Simulation summary

Within DFT-PBE, rocksalt yttrium arsenide (1.5 GPa) is found to have a cell volume per atom of 24.2 Å^3/atom. Experimentally, YAs (Fm-3m) at ambient pressure has a volume of 24.21 Å³/atom (diffraction).
TlCuZrN2 (space group P-4m2) was studied in DFT-PBEsol, where its cell volume per atom equals 17.6 Å^3/atom.
Within rigid-ion Morse (force field), Sn3SiO8 (space group P2/m) (20 GPa) is found to have a cell volume per atom of 10.2 Å^3/atom.
Within DFT-PBEsol, BaSr2Ti3O9 (space group P4/mmm) is found to have a cell volume per atom of 12.1 Å^3/atom.
NiAs-type manganese antimonide was studied in PET-OMat-S (machine-learned potential), where its cell volume per atom equals 20.1 Å^3/atom. Experiment gives it a volume of 21.57 Å³/atom (diffraction).
Within DFT-r2SCAN, SnPbSeTe (space group P4/mmm) (+1.5% axial strain in the [001] direction) is found to have a cell volume per atom of 31.5 Å^3/atom.
Within DFT-PBEsol, Pt2CuZn (space group Fm-3m) is found to have a cell volume per atom of 13.5 Å^3/atom.
Within DFT-PBEsol, M'-lutetium tantalate (space group P2/c) (+0.5% axial strain in the [010] direction) is found to have a cell volume per atom of 11.8 Å^3/atom. Measurements on unstrained LuTaO4 (P2/c) find a volume of 11.92 Å³/atom (diffraction).
Within DFT-PBEsol, LaScO3 (lanthanum scandate) (space group P3m1) (4 GPa) is found to have a cell volume per atom of 13.2 Å^3/atom. Experimentally, LaScO3 (Pnma) at ambient pressure has a volume of 13.31 Å³/atom (diffraction).
SnC2O6 (space group C222) was studied in SevenNet-0 (machine-learned potential), where its cell volume per atom equals 11.1 Å^3/atom.
chalcopyrite copper indium diselenide (+2.25% axial strain in the [110] direction) was studied in MACE-MPA-0 (machine-learned potential), where its cell volume per atom equals 25.6 Å^3/atom. As measured, unstrained CuInSe2 (I-42d) has a volume of 24.29 Å³/atom (diffraction).
Within DFT-PBE, PbHg3Se2Te2 (space group R3m) is found to have a cell volume per atom of 28.1 Å^3/atom.